When InGa2AlSb4 (R3m) is calculated with HISS+SOC, the mean atomic volume is 30 Å³/atom.
We ran r²SCAN+rVV10 on Mn2AlGe (I4mm) (+2% uniaxial strain along [110]) and found that its mean atomic volume is 13 Å³/atom.
We ran SevenNet-l3i5 (machine-learned potential) on AlGaNP (No. 156) and found that its mean atomic volume is 15 Å³/atom.
As measured, unstrained HgTe (F-43m) has a volume of 33.85 Å³/atom (diffraction). When HgTe (F-43m) (-3% biaxial strain in the (001) plane) is calculated with Stillinger-Weber (force field), the mean atomic volume is 33 Å³/atom.
When CaZn2In (Fm-3m) is calculated with DFT (PBEsol), the mean atomic volume is 20 Å³/atom.
When Nb2CrMn3 (P4/mmm) is calculated with DFT (PBEsol), the mean atomic volume is 13 Å³/atom.
We ran rVV10 on RhClIBr (No. 5) and found that its mean atomic volume is 28 Å³/atom.
We ran mBEEF on YCdAsSe (No. 160) and found that its mean atomic volume is 32 Å³/atom.
We ran DFT-LDA on Al₅In₂N₄As₃ (No. 160) and found that its mean atomic volume is 15 Å³/atom.
When Zr₂N₂O (No. 139) ((001) plane strained biaxially by -0.8%) is calculated with r2SCAN meta-GGA, the mean atomic volume is 18 Å³/atom.
When W2TaVC4 (R-3m) is calculated with HSE06 hybrid DFT, the mean atomic volume is 10 Å³/atom.
Experimentally, Cr2N (P-31m) has a volume of 9.97 Å³/atom (diffraction). When hexagonal Cr₂N is calculated with PET-OMat-S (machine-learned potential), the mean atomic volume is 10 Å³/atom.
When In₃Se₂S₂ (No. 12) is calculated with HSE06 hybrid DFT, the mean atomic volume is 24 Å³/atom.
We ran WC on Sr2OBr2 (Ibam) and found that its mean atomic volume is 27 Å³/atom.
We ran DFT (PBEsol) on Al₄MgSr (No. 191) and found that its mean atomic volume is 22 Å³/atom.
We ran DFT-LDA on Rb2NaGaI4 (P2/m) (at 1 GPa) and found that its mean atomic volume is 36 Å³/atom.
We ran r2SCAN meta-GGA on Au₂Cs₄HCl (No. 10) and found that its mean atomic volume is 43 Å³/atom.
We ran DFT (PBEsol) on Sr2TaNbO7 (Cm) (-4.5% biaxial strain in the (001) plane) and found that its mean atomic volume is 17 Å³/atom.
We ran MACE-MPA-0 (machine-learned potential) on Au₂MgSe₄ (No. 88) and found that its mean atomic volume is 23 Å³/atom.
We ran HSE06 hybrid DFT on Cd₅STe₄ (No. 82) and found that its mean atomic volume is 33 Å³/atom.
We ran PET-OMat-S (machine-learned potential) on SnCu₄Co (No. 216) (remark: not the ground state) and found that its mean atomic volume is 14 Å³/atom.
We ran r2SCAN meta-GGA on KC2N2I (C2/m) and found that its mean atomic volume is 25 Å³/atom.
When PbSi₄C₅ (No. 44) is calculated with GFN1-xTB (tight binding), the mean atomic volume is 12 Å³/atom.
We ran r2SCAN meta-GGA on AlV₂C MAX phase (No. 194) ((101̄0) plane strained biaxially by -1.5%) and found that its mean atomic volume is 12 Å³/atom.
We ran r²SCAN+D3(BJ)+SOC on PtLiF₆ (No. 148) and found that its mean atomic volume is 12 Å³/atom.
When NiAs-type TiAs (P63/mmc) (at 8 GPa) is calculated with r²SCAN+rVV10, the mean atomic volume is 17 Å³/atom.
When VTlK₂Se₄ (No. 121) (uniaxial [001] strain of -1%) is calculated with DFT (PBEsol), the mean atomic volume is 29 Å³/atom.
When SnAu₂Ba₂ (No. 71) ((100) plane strained biaxially by -1.5%) is calculated with MACE-MPA-0 (machine-learned potential), the mean atomic volume is 31 Å³/atom.
When Ta₂BaKO₆ (No. 225) is calculated with HSE06 hybrid DFT, the mean atomic volume is 13 Å³/atom.
When Ag₃Pd (No. 221) is calculated with EAM (force field), the mean atomic volume is 16 Å³/atom.
We ran WC on In₃Sc₂La (No. 123) and found that its mean atomic volume is 24 Å³/atom.
In the lab, NbRhSn (F-43m) shows a volume of 19.21 Å³/atom (diffraction). We ran PET-OMAD-S (machine-learned potential) on NbRhSn (F-43m) and found that its mean atomic volume is 19 Å³/atom.